Simulation summary

Within GGA-PBEsol, β-mercury sulfide in F-43m (at 1 GPa) is found to have a calculated Eg of 0.00 eV. Measurements on HgS (F-43m) find an optical gap of 0.54 eV (film, absorption edge from transmission and reflection).
Within PBE0, 2H-aluminum nitride (at 5 GPa) is found to have a calculated Eg of 6.50 eV. When AlN (P63mc) at ambient pressure is measured, the band gap is 6.1 eV (direct).
Within r²SCAN, cubic boron arsenide ((001) biaxial strain, ε = -2.4%) is found to have a calculated Eg of 1.05 eV. In the lab, unstrained BAs (F-43m) shows a band gap of 1.8 eV (approximate value).
Within HSE, ordered AlAs0.5Sb0.5 in P-4m2 is found to have a calculated Eg of 1.32 eV.